LDA predicts that BaCdFP (P4/nmm, #129) (+4.5% biaxial strain in the (001) plane) has a lattice constant a of 4.444 Å, a lattice constant c of 8.709 Å, a density of 5.786 g/cm³, a mean distance to the nearest neighbour of 2.647 Å, a shortest distance from Cd to its first shell of neighbours of 2.696 Å and a longest distance from Cd to its first shell of neighbours of 3.143 Å. In experiments on unstrained BaCdFP (P4/nmm), a = 4.33 Å (powder).
PBEsol predicts that B2 RhY (Pm-3m, #221) (remark: doubtful) has a density of states within about 0.2 eV of the Fermi level of 0.562 states/eV per atom and a mean Fermi velocity of 4.787 10⁵ m/s.
r2SCAN predicts that AlO<sub>4</sub>P (I-4, #82) (+1% biaxial strain in the (001) plane) has a strain normal to the (001) plane of -0.430 %.
non-SCC DFTB (tight binding) predicts that beta-tridymite O<sub>2</sub>Si (P6<sub>3</sub>/mmc, #194) (-0.8% uniaxial strain along [0001]) has a volume of 16.2 Å³/atom. Measurements on unstrained O2Si (P63/mmc) find a volume of 15.23 Å³/atom (diffraction).
WC predicts that NiPd (Pm-3m) has a density of states within about 0.2 eV of the Fermi level of 1.528 states/eV per atom, a mean Fermi velocity of 2.689 10⁵ m/s, a spin polarisation near the Fermi level of -58.39 % and a largest spin moment on one atom of 0.800 μB.
SevenNet-l3i5 (machine-learned potential) predicts that As<sub>2</sub>Ga<sub>7</sub>P<sub>4</sub>Sb (Cm, #8) has an elastic Debye temperature of 316.8 K.
r2SCAN predicts that SiSn (Cm, #8) (-0.75% biaxial strain in the (001) plane) has a lattice constant a of 13.93 Å, a lattice constant b of 4.179 Å, a lattice constant c of 6.044 Å, a density of 4.579 g/cm³, a mean distance to the nearest neighbour of 2.484 Å and a shortest distance from Si to its first shell of neighbours of 2.343 Å.
LDA predicts that L10 FePt (P4/mmm, #123) (-0.8% biaxial strain in the (001) plane) has a density of states within about 0.2 eV of the Fermi level of 0.699 states/eV per atom, a mean Fermi velocity of 4.714 10⁵ m/s, a spin polarisation near the Fermi level of -33.22 % and a largest spin moment on one atom of 2.829 μB. Measurements on FePt (P4/mmm) find an ordered moment of 2.8 μB (for Fe, by neutron diffraction, on a bulk sample).
rev-vdW-DF2 predicts that MoSnTe4 (P-6m2) has a volume of 28.0 Å³/atom.
LDA predicts that Br<sub>12</sub>HfWZr<sub>2</sub> (R-3m, #166) has a formation energy of -1.17 eV/atom.
TPSS predicts that Cu<sub>5</sub>HgO<sub>6</sub>Sb (P-31c, #163) has a calculated band gap of 0.00 eV.
PBEsol predicts that Co<sub>2</sub>CuRu (Imm2, #44) (-4.5% uniaxial strain along [010]) has a volume of 11.2 Å³/atom.